DFT results

Within DFT (PBEsol), TiRh2CuAl8 [Cmmm] (remark: doubtful: it includes the strain energy of another functional's geometry) is found to have an energy of formation of -0.3 eV/atom.
Within PW91, WHfO4 [I-4m2] (under 5 GPa pressure) is found to have a density of states within about 0.2 eV of the Fermi level of 0.366 states/eV per atom.
When unstrained GaSe (γ, R3m) is measured, the highest zone-centre phonon is 307.4 cm⁻¹ (single crystal, 298 K, A1 mode, Raman scattering). γ-gallium monoselenide [R3m] (under biaxial strain of -0.75% in the (0001) plane) was studied in rVV10 (remark: without LO-TO splitting), where its top optical phonon equals 290 cm-1.
Within DFT (PBE), Ti2VCo3Si3 [Amm2] is found to have a largest spin moment on one atom of 0.540 μB.
In the lab, MnPS3 (C2/m) shows a = 6.08 Å (on the paper's own axes). manganese thiophosphate [C2/m] (under biaxial strain of -1.5% in the (001) plane) was studied in rev-vdW-DF2, where its lattice constant a equals 5.904 Å, its lattice constant b equals 10.24 Å, its lattice constant c equals 6.726 Å, its density equals 3.108 g/cm³, its mean distance to the nearest neighbour equals 2.140 Å and its shortest distance from S to its first shell of neighbours equals 2.037 Å.
Experimentally, unstrained Mg3As2 (cubic, Ia-3) has a band gap of 2.6 eV. Within GW (G₀W₀@PBE), beta-Mg3As2 [P-3m1] (+2% biaxial strain in the (10-10) plane) is found to have a calculated smallest direct gap of 1.605 eV.
InGa4AlN6 [P3m1] (-3% [0001] uniaxial strain) was studied in PBE0@PBE, where its calculated smallest direct gap equals 3.135 eV.
Within DFT (PBEsol), Hf4ZrW3C8 [Cm] (under biaxial strain of +2.4% in the (001) plane) is found to have a longest distance from W to its first shell of neighbours of 2.353 Å and a strain normal to the (001) plane of -1.511 %.
Within r2SCAN+rVV10, Ga3SeS2 [C2/m] (under biaxial strain of -0.8% in the (010) plane) is found to have a hole mass (harmonic mean over directions) of 0.350 m_e.
Within DFT (PBE), ordered InAl0.5Ga0.5O3 [R3] ((0001)-plane biaxial strain: -3%, cell clamped out of plane) is found to have a mean distance to the nearest neighbour of 1.937 Å, a shortest distance from In to its first shell of neighbours of 2.088 Å and a longest distance from In to its first shell of neighbours of 2.269 Å.
Within PET-OMAD-S (machine-learned potential), ordered Pt2Ge1.5Si1.5 [P-6m2] is found to have a volume of 17 Å³/atom.
Measurements on LuS (Fm-3m) find a volume of 18.82 Å³/atom (diffraction). Within DFT (r2SCAN), lutetium monosulfide [P6_3/mmc] is found to have a volume of 20 Å³/atom.